{"formula": "rhombohedral Bi2Se3", "sg": "R-3m", "measured": "formation enthalpy -139 kJ/mol (at 298 K, by electromotive force measurements)", "xc": "r2SCAN+D3(BJ)", "formation enthalpy [eV/atom]": -0.4}
{"formula": "Pd3PtSi4", "sg": "Cmc2_1", "xc": "LAK", "remark": "doubtful: it includes the strain energy of another functional's geometry", "formation enthalpy [eV/atom]": -0.4}
{"formula": "Cd2Te3Zn", "sg": "I-4m2", "xc": "GGA-PBE", "formation enthalpy [eV/atom]": -0.5}
{"formula": "AlGaInO6Sc", "sg": "Cm", "xc": "GGA-PBE", "remark": "doubtful: it includes the strain energy of another functional's geometry", "formation enthalpy [eV/atom]": -2.3}
{"formula": "HfW", "sg": "Pm-3m", "xc": "DFT-LDA", "remark": "doubtful: it includes the strain energy of another functional's geometry", "formation enthalpy [eV/atom]": 0.2}
{"formula": "KBiF6", "sg": "P42/mcm", "xc": "DFT-LDA", "remark": "doubtful: it relaxed to a cell whose proportions differ from the given one's by over 8%", "formation enthalpy [eV/atom]": -2.3}
{"formula": "AgCu3In4S8", "sg": "C2", "xc": "SevenNet-0+D3(BJ) (machine-learned potential)", "formation enthalpy [eV/atom]": -0.5}
{"formula": "Ni2SbTe2", "sg": "P6_3/mmc", "case": "freestanding sheet, 1L", "xc": "MACE-MPA-0 (machine-learned potential)", "remark": "doubtful: it includes the strain energy of another functional's geometry", "formation enthalpy [eV/atom]": -0.2}